- Sc3Sb2Se (space group P-3m1, No. 164): WC+SOC theoretical band gap 0.0 eV
- YSAt (space group P21/m), on the lattice of BiSAt: r2SCAN meta-GGA static dielectric constant 8
- TiMnRhPb (space group F-43m, No. 216): HSEsol bulk modulus 203 GPa
- PbGeO4 (space group I41md, No. 109), in the unit cell of SnGeO4: HSE06 hybrid DFT theoretical band gap 2.4 eV
- TiPd2O6 (space group P-31m): r²SCAN+rVV10 electron effective mass 0.64 m_e
- SbN2SeS (space group C2/m, No. 12): HSE06+D3(BJ) density of states within about 0.4 eV of the Fermi level 0.271 states/eV per atom, energy of mixing from SbN2Se2 and SbN2S2 in the C2/m structure 0.257 meV/atom
- Y3SiC (space group Pm-3m): DFT (PBEsol) density 4.760 g/cm³, mean distance to the nearest neighbour 2.571 Å, lattice constant a 4.748 Å, mean distance from the Y site to its 2 nearest neighbours 2.374 Å
- ordered TiSe1.25Te0.75 (space group P3m1, No. 156): BEEF-vdW theoretical band gap 0.0 eV
- YIr2Al3 (space group P6/mmm, No. 191): vdW-DF3-opt1 formation energy -0.8 eV/atom
- Hg4CdSeTe4 (space group R3m): Stillinger-Weber (force field) (remark: without LO-TO splitting) highest zone-center phonon 201 cm-1
- Hf2ZrN2 (space group R3m, No. 160): M11-L density of states within about 0.2 eV of the Fermi level 0.489 states/eV per atom
- CsNS3 (space group R3m, No. 160): r2SCAN meta-GGA density 2.775 g/cm³, mean distance to the nearest neighbour 2.031 Å, lattice constant a 7.221 Å, lattice constant c 9.664 Å, mean distance from the Cs site to its 16 nearest neighbours 3.811 Å
- Ti3Pd5 (space group P4/mmm, No. 123), +0.8% isotropic strain within the (110) plane: r2SCAN meta-GGA lattice constant a 3.278 Å, lattice constant c 11.54 Å, density 9.049 g/cm³, mean distance to the nearest neighbour 2.654 Å, shortest distance from Ti to its first shell of neighbours 2.600 Å, longest distance from Ti to its first shell of neighbours 3.278 Å [experiment: unstrained Ti3Pd5 (tetragonal tP8, P4/mmm): a = 3.263, c = 11.436 Å]
- MoWC2 (space group P-1): LDA (VWN) density of states within about 0.4 eV of the Fermi level 0.455 states/eV per atom
- Cs4AuCuAs2 (space group C2/m), -0.75% uniaxial strain along [100]: DFT (PBEsol) theoretical band gap 0.8 eV
- Gd2BiO2 (space group I4/mmm): HSE06 hybrid DFT density of states within about 0.2 eV of the Fermi level 0.106 states/eV per atom, spin polarisation near the Fermi level -1.57 %, largest spin moment on one atom 6.932 μB
- MgGeN2 (space group P3m1, No. 156): rMGGAC (remark: doubtful) hole mass (harmonic mean over directions) 0.766 m_e
- HfTiMoZn (space group P4mm, No. 99): vdW-DF3-opt2 density of states within about 0.2 eV of the Fermi level 0.901 states/eV per atom, mean Fermi velocity 3.410 10⁵ m/s
- hcp Co (space group P63/mmc), -2% uniaxial strain along [1-100]: EAM (force field) lowest optical phonon at the zone centre (negative if imaginary) 155.3 cm⁻¹
- chalcopyrite ZnSiAs2 (space group I-42d, No. 122): TASK theoretical band gap 2.0 eV [experiment: band gap 1.7 eV]
- CaCdZn2S4 (space group Amm2, No. 38), uniaxial strain ε = +0.75% along [100]: vdW-DF-cx theoretical smallest direct gap 1.630 eV
- YIrRh2C (space group P4/mmm, No. 123): DFT (PBEsol) bulk modulus 231 GPa
- Mg2Cd4S3Se3 (space group P3m1, No. 156), +2% isotropic strain within the (0001) plane: DFT (PBEsol) volume 26 Å³/atom
- LaYPS (space group R3m): PET-OMAD-S (machine-learned potential) volume 23 Å³/atom